[PBEsol] Al5P2As2Sb (Imm2): VRH shear modulus G = 38.70 GPa, polycrystalline Young's modulus (Hill) = 98.67 GPa, polycrystalline Poisson's ratio ν (Hill average) = 0.275, empirically predicted hardness H_V = 5.844 GPa, isotropic aggregate V_P = 6.067 km/s
[PBE+rVV10L] La2ScTa (Pmm2): calculated bandgap energy = 0.00 eV
[PBE] wurtzite AlSb (P63mc, no. 186), +1% biaxial strain in the (11-20) plane: calculated bandgap energy = 0.98 eV [expt.: unstrained AlSb (sphalerite, F-43m): band gap = 1.58 eV (300 K, indirect)]
[PBE] Ga2Pd2Sm (I4/mmm, no. 139): a = 4.256 angstrom, unit cell dimension c = 10.82 angstrom, mass per unit volume = 8.519 g/cm^3, mean nearest-neighbour distance = 2.689 angstrom [expt.: a = 4.217, c = 10.414 Å (298 K, diffraction)]
[PBE] CoMnLa2Si2 (P-4m2, no. 115): volume = 20.3 Å³ per atom
[PBEsol] Sn2YNaO6 (P4/mmm, no. 123): calculated min. direct gap = 2.352 eV
[PBEsol] P2Se3, nanosheet, +1% uniaxial strain in its plane, at right angles to a shortest lattice vector (remark: doubtful: the k-points may have missed a band edge, or a crossing of bands): valence band maximum below the vacuum level = 5.41 eV
[PET-MAD-S 1.6 (machine-learned potential)] Hf2SeTe3 (Pm, no. 6): lowest Γ-point phonon frequency excluding acoustic modes (imaginary reported as negative) = 57.47 cm⁻¹
[PBEsol] Zr2CN (Pm, no. 6): formation energy per atom = -1.33 eV per atom
[PBEsol] Pt5InAl (P4/mmm): calculated bandgap energy = 0.00 eV
[MACE-MPA-0 (machine-learned potential)] GeSiO4 (Cmmm, no. 65), +2.4% uniaxial strain along [001]: ΔE vs. the undeformed cell = 7.183 meV atom⁻¹, σ (uniaxial, tension positive) = 10.58 GPa
[GFN1-xTB (tight binding)] α-Ti (P63/mmc, no. 194): B_0 = 153 GPa [expt.: bulk modulus = 108 GPa (polycrystal, annealed, commercial purity)]
[PET-OMAD-S (machine-learned potential)] InBSi (P63/mmc): volume = 17.1 Å³ per atom
[LDA] stannite-type SnZnCu2Se4, +0.8% biaxial strain in the (001) plane: volume = 22.2 Å³ per atom [expt.: unstrained SnZnCu2Se4 (I-42m): volume = 22.93 Å³/atom (diffraction)]
[PBEsol] Mo2SbS2 (P21/m, no. 11), -3% biaxial strain in the (001) plane: density of states within about 0.2 eV of the Fermi energy = 0.332 states/eV per atom, ΔE vs. the undeformed cell = 21.47 meV atom⁻¹, average in-plane normal stress (+ tensile, − compressive) = -6.235 GPa
[PBE] Bi2Mg2Yb (P-3m1, no. 164), -2.4% biaxial strain in the (0001) plane: volume = 29.1 Å³ per atom [expt.: unstrained Bi2Mg2Yb (P-3m1): volume = 29.57 Å³/atom (173 K, diffraction)]